First-principles data

Calculations on Ga3SbCl6 (No. 4) with r²SCAN+rVV10 yield a volume of 29.4 Å³/atom.
Calculations on TiNb2B6 (No. 166) with DFT-r2SCAN yield a volume of 9.0 Å³/atom.
With r²SCAN+rVV10, we obtain for Sc2W5O2 (No. 139) a volume of 13.8 Å³/atom.
With DFT-r2SCAN, we obtain for CuCd3InS5 (No. 1) a volume of 23.6 Å³/atom.
Calculations on Ni4AsTe7 (P3m1) with DFT-r2SCAN yield a volume of 23.0 Å³/atom.
With rev-vdW-DF2, we obtain for BiSiS3 (No. 148) a volume of 24.3 Å³/atom.
With r²SCAN+rVV10, we obtain for TlSrBr2Cl (Cmcm) a volume of 33.1 Å³/atom.
With DFT-r2SCAN, we obtain for Ag2PbSe3 (No. 9) a volume of 28.8 Å³/atom.
Calculations on sulvanite Cu3VS4 (P-43m) with DFT-r2SCAN yield a volume of 19.4 Å³/atom. Experimentally, it has a volume of 19.59 Å³/atom (diffraction).
Calculations on AgMn4Se8 (F-43m) with DFT-r2SCAN yield a volume of 22.4 Å³/atom.
With DFT-r2SCAN, we obtain for Mn2FeRh4Pb (Pmmn) a volume of 14.9 Å³/atom.
With r²SCAN+rVV10, we obtain for InNbO3 (R3m) a volume of 13.5 Å³/atom.
With DFT-r2SCAN, we obtain for Ba2RhTaO6 (No. 225) a volume of 13.3 Å³/atom.
Calculations on hR24-tungsten triboride with DFT-PBEsol yield a volume of 9.1 Å³/atom.
With r²SCAN+rVV10, we obtain for Be2V2O7 (C2/c) a volume of 10.6 Å³/atom.
With DFT-r2SCAN, we obtain for CsPaO3 (No. 227) a volume of 20.1 Å³/atom.
Calculations on Zn2Be3Si5N10 (No. 7) with DFT-r2SCAN yield a volume of 9.1 Å³/atom.
With DFT-r2SCAN, we obtain for PmAlO3 (Pnma) a volume of 10.5 Å³/atom.
With DFT-r2SCAN, we obtain for HfNiGe (No. 216) a volume of 16.4 Å³/atom.
With r²SCAN+U, we obtain for MnTi2O6 (No. 136) a volume of 10.1 Å³/atom.
Calculations on Y2Zr3Ta2C6 (No. 166) with DFT-r2SCAN yield a volume of 14.2 Å³/atom.
Calculations on alpha-Ga2O3 (R-3c) with DFT-r2SCAN yield a volume of 9.6 Å³/atom. Experiment gives Ga2O3 (C2/m) a volume of 10.44 Å³/atom (273 K, diffraction).
Calculations on K2NaIrH6 (No. 225) with DFT-r2SCAN yield a volume of 12.9 Å³/atom.
With DFT-r2SCAN, we obtain for Ga2Nb3HS6 (No. 165) a volume of 20.3 Å³/atom.
With DFT-r2SCAN, we obtain for Mg2SeS (No. 62) a volume of 24.6 Å³/atom.
With DFT-r2SCAN, we obtain for La3SnN (No. 221) a volume of 26.7 Å³/atom.
With r²SCAN+rVV10, we obtain for Mg2In4SeS7 (No. 8) a volume of 22.4 Å³/atom.
With DFT-r2SCAN, we obtain for YHf5Zr10O29F (No. 1) a volume of 12.3 Å³/atom.
Calculations on La2SnSb2Te3 (P4/nmm) with DFT-PBEsol yield a volume of 30.2 Å³/atom.
With DFT-r2SCAN, we obtain for Hf3TaO6 (No. 35) a volume of 10.8 Å³/atom.
With DFT-r2SCAN, we obtain for cubic perovskite RbPaO3 a volume of 16.8 Å³/atom.
With r²SCAN+U, we obtain for Li4Fe3Cr3V2O16 (No. 2) a volume of 10.2 Å³/atom.